How well do first-principles methods describe MnAs (P63/mmc)?

Net moment
- calculated, r²SCAN: 1.538 μB/atom
- calculated, rSCAN: 1.551 μB/atom
- calculated, r2SCAN+U: 2.005 μB/atom
- calculated, WC: 1.234 μB/atom
- calculated, vdW-DF2: 1.748 μB/atom
- calculated, LDA: 1.115 μB/atom
- calculated, GGA-PBEsol: 1.23 μB/atom
- calculated, GGA-PBE: 1.257 μB/atom
- calculated, revTPSS: 1.36 μB/atom
- calculated, LDA (VWN): 1.145 μB/atom
- experiment: 1.7 μB (saturation moment per atom, NiAs type, extrapolated to 0 K, magnetization)
- experiment: 1.725 μB (saturation moment per atom, hexagonal NiAs-type, 4.2 K)
- experiment: 1.8 μB (saturation moment per atom, polycrystal, 2 K, SQUID magnetometry)

Density
- calculated, GGA-PBEsol: 7.283 g/cm³
- calculated, r2SCAN+U: 5.73 g/cm³
- experiment: 6.3 g/cm³
- experiment: 6.18 g/cm³
- experiment: 6.17 g/cm³ (powder, 293 K)

Formation energy
- calculated, PET-OMat-S (machine-learned potential): -0.251 eV/atom
- calculated, MACE-MPA-0 (machine-learned potential): -0.279 eV/atom
- calculated, GGA-PBEsol: -0.238 eV/atom
- experiment: -14 kcal/mol, or -0.304 eV/atom (formation enthalpy, 298 K)
- experiment: -59.9 kJ/mol, or -0.3104 eV/atom (formation enthalpy, powder)
- experiment: -57.7 kJ/mol, or -0.299 eV/atom (formation enthalpy, NiAs type, 298 K)

Lattice constant a
- calculated, GGA-PBEsol: 3.575 Å
- experiment: 3.71 Å (NiAs type)
- experiment: 3.722 Å (B8_1, phase stable up to 27 C)

Lattice constant c
- calculated, GGA-PBEsol: 5.351 Å
- experiment: 5.72 Å (NiAs type, 298 K)

Band gap
- calculated, GGA-PBE: 0.00 eV
- calculated, r2SCAN+U: 0.00 eV
- calculated, rSCAN: 0.00 eV
- calculated, r²SCAN: 0.00 eV
- calculated, vdW-DF2: 0.00 eV
- calculated, LDA (VWN): 0.00 eV
- calculated, revTPSS: 0.00 eV
- calculated, LDA: 0.00 eV
- calculated, WC: 0.00 eV
- calculated, GGA-PBEsol: 0.00 eV
- experiment: 0 eV (metallic, no gap)